With LDA, we obtain for Rb2AsCl5 (space group I4mm) an elastic constant C33 of 28.11 GPa, an elastic constant C44 of 13.27 GPa, a Poisson's ratio (Hill average) of 0.265, a longitudinal speed of sound in a polycrystal of 3.177 km/s, a transverse speed of sound in a polycrystal of 1.796 km/s and an elastic Debye temperature of 195.8 K.
Calculations on ThNa2As2 (space group P-3m1) (keeping the Na2ThP2 lattice) with HSE06 yield a computed smallest direct gap of 2.095 eV.
Calculations on Ca4P2ClBr (space group P2/m) with HSE06 yield a computed band gap of 2.33 eV.
With r²SCAN+D3(BJ), we obtain for InLa2SbTe6 (space group Cm) a lowest optical phonon at the zone centre (negative if imaginary) of -28.86 cm⁻¹.
With HSE06+D3(BJ), we obtain for AlClIBr (space group P1) (remark: doubtful) an electron effective mass of 0.86 m_e.
With PBEsol, we obtain for ThNa2Sb2 (space group P-3m1) a volume of 30.9 Å³/atom.
Calculations on NiTiSi4 (space group R-3m) with MS0 yield a density of states within about 0.2 eV of the Fermi level of 0.324 states/eV per atom.
Calculations on Zr3N2 (space group R-3m) with HISS yield a density of states within about 0.2 eV of the Fermi level of 0.241 states/eV per atom.
Calculations on BaCuGaSi2 (space group I-4m2) with PBEsol yield a formation energy of -0.35 eV/atom.
With HSE06, we obtain for TiZrSe4 (space group P2/m) (remark: doubtful) a computed band gap of 0.50 eV.
Calculations on AlCu2Mn (space group Fm-3m) (keeping the MnNi2Al lattice) with vdW-DF-C09 yield a magnetic moment of 0.82 μB/atom. Experiment gives unstrained AlCu2Mn (Fm-3m) a saturation moment per atom of 0.95 μB (moment per Mn).
Calculations on Ga2Fe2YC (space group P4/mmm) (+1.5% equibiaxial strain in (001)) with HSE06 (remark: without LO-TO splitting) yield a highest zone-center phonon of 502 cm-1.
With HISS, we obtain for Ti3W2 (space group R-3m) a density of states within about 0.2 eV of the Fermi level of 0.485 states/eV per atom.
Calculations on cristobalite-type AlPO4 (space group I-4) (-1% equibiaxial strain in (001)) with PET-OMat-S (machine-learned potential) yield a volume of 15.9 Å³/atom. Experimentally, unstrained AlPO4 (P3221) has a volume of 12.88 Å³/atom (298 K, diffraction).
Calculations on ZnTe (space group F-43m) (+1% uniaxial strain along [111]) with PET-OMat-S (machine-learned potential) yield an energy relative to the unstrained cell of 0.620 meV/atom and a uniaxial stress, positive in tension of 0.651 GPa.
With PBEsol, we obtain for CaBr4 (space group P-1) a mean electronic relative permittivity of 5.063 and a long-wavelength refractive index (mean over directions) of 2.250.
Calculations on Hg3S2Se (space group Cmc21) with PBEsol yield a formation energy of -0.20 eV/atom.
Calculations on W3Te4 (space group P63/m) (-1.5% strain applied along the [1-100] axis) with r²SCAN (remark: without LO-TO splitting) yield a highest zone-center phonon of 207 cm-1.
Calculations on Cu3Ti2 (space group C2/m) with r²SCAN (remark: without LO-TO splitting) yield a highest zone-center phonon of 300 cm-1.
With PET-OMat-S (machine-learned potential), we obtain for Ga2CuPd2Sc (space group P-3m1) a formation energy of -0.60 eV/atom.
Calculations on NiIrBa2O6 (space group Fm-3m) (+3% equibiaxial strain in (001)) with LDA yield a magnetic moment of 0.00 μB/atom.
Calculations on TaRu5Si4 (space group P4/mmm) (at 2 GPa) with HSE06 yield a volume of 12.7 Å³/atom.
With HSE06, we obtain for W4CuAl5 (space group P4/mmm) (remark: doubtful: it includes the strain energy of another functional's geometry) a formation energy of 0.18 eV/atom.
With PBEsol, we obtain for Mg6IrRh2 (space group P-3m1) a resistivity at 300 K of 10.4 μΩ cm.
With HSE12s, we obtain for Nb4AsP3 (space group C2) (-1.5% equibiaxial strain in (001)) a density of states within about 0.2 eV of the Fermi level of 0.078 states/eV per atom, an energy relative to the unstrained cell of 10.95 meV/atom and a mean in-plane stress, positive in tension of -7.614 GPa.
Calculations on MgZnPt2O6 (space group R3) with PBEsol (remark: doubtful) yield a static dielectric constant of 13.5.
With LDA, we obtain for TiAg3NaS4 (space group P-43m) a volume of 22.2 Å³/atom.
Calculations on AlGa3P2Sb2 (space group P3m1) with optPBE-vdW yield a computed band gap of 0.00 eV.
With PET-OMat-S (machine-learned potential), we obtain for BiIn2Ni4Ti4Sb (space group I-4) a shear modulus (Hill average) of 59.03 GPa, a Young's modulus (Hill average) of 151.0 GPa, a highest zone-centre vibration of the computed cell of 253.2 cm⁻¹, an energy of mixing from Ti2Ni2InSb and Ti2Ni2InBi in the I-42d structure of 0.872 meV/atom, a Poisson's ratio (Hill average) of 0.279 and a longitudinal speed of sound in a polycrystal of 5.016 km/s.
Calculations on Al6CuTi (space group Fm-3m) with r²SCAN yield a resistivity at 300 K of 9.4 μΩ cm.
With BEEF-vdW, we obtain for Mn2FeIn (space group P4/mmm) (remark: doubtful: it relaxed to a cell whose proportions differ from the given one's by over 8%) a magnetic moment of 2.26 μB/atom.
Calculations on Nb (space group Fddd) with PBEsol yield a lattice constant a of 2.733 Å, a lattice constant b of 5.338 Å, a lattice constant c of 9.782 Å, a density of 8.649 g/cm³, a mean distance to the nearest neighbour of 2.733 Å and a shortest distance from Nb to its first shell of neighbours of 2.733 Å. Experimentally, Nb (cubic, Im-3m) has a density of 8.57 g/cm³ (298 K).